Au2CdSiTe4 (I-42m) by r2SCAN (remark: without LO-TO splitting) → maximum zone-center phonon frequency (no LO-TO splitting) 330 cm⁻¹
RbAlPH (P63mc) by r2SCAN (remark: without LO-TO splitting) → maximum zone-center phonon frequency (no LO-TO splitting) 1709 cm⁻¹
V4InAlC2 (P-6m2) by PBEsol (remark: without LO-TO splitting) → maximum zone-center phonon frequency (no LO-TO splitting) 712 cm⁻¹
zirconium disulphide (P63mc) by r2SCAN+D3(BJ) (remark: without LO-TO splitting) → maximum zone-center phonon frequency (no LO-TO splitting) 353 cm⁻¹; vs measured: ZrS2 (P-3m1): highest zone-centre phonon 335 cm⁻¹ (Raman at room temperature)
LaIn2Ge2 (P-3m1) by HSE06 (remark: without LO-TO splitting) → maximum zone-center phonon frequency (no LO-TO splitting) 181 cm⁻¹
L12 titanium trialuminide (Pm-3m), +0.5% biaxial strain parallel to (001) by PBEsol (remark: without LO-TO splitting) → maximum zone-center phonon frequency (no LO-TO splitting) 350 cm⁻¹
SnGeSi6 (P-42m), -1.2% biaxial strain in the (001) plane by PBEsol (remark: without LO-TO splitting) → maximum zone-center phonon frequency (no LO-TO splitting) 473 cm⁻¹
Co2Ge2STe3 (R3m), lattice fixed to that of Sn2Ge2STe3 by PBEsol (remark: without LO-TO splitting) → maximum zone-center phonon frequency (no LO-TO splitting) 208 cm⁻¹
cubic indium mononitride, -4.5% (110) biaxial strain, out-of-plane dimension fixed by SevenNet-l3i5 (machine-learned potential) (remark: without LO-TO splitting) → maximum zone-center phonon frequency (no LO-TO splitting) 485 cm⁻¹; vs measured: InN (F-43m): highest zone-centre phonon 457 cm⁻¹ (film, Raman scattering)
2H-WTe2 (P63/mmc) by vdW-DF-cx (remark: without LO-TO splitting) → maximum zone-center phonon frequency (no LO-TO splitting) 248 cm⁻¹
CaCu2As2 (P-3m1) by HSE06 (remark: without LO-TO splitting) → maximum zone-center phonon frequency (no LO-TO splitting) 213 cm⁻¹
Cu2SiS3 (Cmc21), -3% (001) biaxial strain, out-of-plane dimension fixed by PBE0-1/3 (remark: without LO-TO splitting) → maximum zone-center phonon frequency (no LO-TO splitting) 618 cm⁻¹